Calculated properties

Within LDA, TiMo3 (space group Immm) is found to have a volume per atom of 15.1 A^3/atom. PtNi₄ (space group No. 87) (-4.5% strain applied along the [110] axis) was studied in HSE06, where its volume per atom equals 12.4 A^3/atom. Hg₂Mg₄SeTe₅ (space group No. 156) (+1.6% strain applied along the [112̄0] axis) was studied in PET-OMat-S (machine-learned potential), where its volume per atom equals 34.4 A^3/atom. Ba₃Lu₂O₆ (space group No. 139) was studied in PET-MAD-S 1.6 (machine-learned potential), where its volume per atom equals 17.9 A^3/atom. K₂Pt₃Te₄ (space group No. 69) was studied in PET-OMAD-S (machine-learned potential), where its volume per atom equals 29.4 A^3/atom. Within MACE-MPA-0 (machine-learned potential), MgHf₂Zn (space group No. 99) is found to have a volume per atom of 20.3 A^3/atom. scheelite-type LuVO₄ (space group No. 88) ((110) biaxial strain, ε = +2.4%) was studied in PBEsol, where its volume per atom equals 11.5 A^3/atom. As measured, unstrained LuVO4 (I41/amd) has a volume of 12.80 Å³/atom (298 K, diffraction). Within r2SCAN, BaSrSn₂N₄ (space group No. 82) (-1% strain applied along the [110] axis) is found to have a volume per atom of 17.8 A^3/atom.